Computed values

When tetragonal Ga2Te5 (digallium pentatelluride) (space group I4/m, no. 87) (+2.4% biaxial strain in the (001) plane, other dimensions held) is calculated with PBEsol, the theoretical direct gap Eg,dir is 0.909 eV. Experimentally, Ga2Te5 (I4/m) has a smallest direct gap of 1.36 eV (film, optical absorption corrected for scattering).
When tetragonal strontium scandium oxide (Sr2Sc2O5) (space group P4/mmm, no. 123) is calculated with r2SCAN, the theoretical direct gap Eg,dir is 2.476 eV.
We ran revM06 on orthorhombic gallium aluminum nitride (GaAl2N3) (space group Imm2, no. 44) (at 3 GPa) and found that its theoretical direct gap Eg,dir is 6.451 eV. In experiments on GaAl2N3 (alloy, P63mc), the band gap is 4.87 eV (film, optical transmittance and reflectance).
When chalcostibite copper antimony disulphide (space group Pnma, no. 62) (+3% uniaxial strain along [100], other dimensions held) is calculated with DD-r²SCANH, the theoretical direct gap Eg,dir is 1.430 eV. Measurements on unstrained CuSbS2 (Pnma) find a smallest direct gap of 1.6 eV (300 K, optical absorption).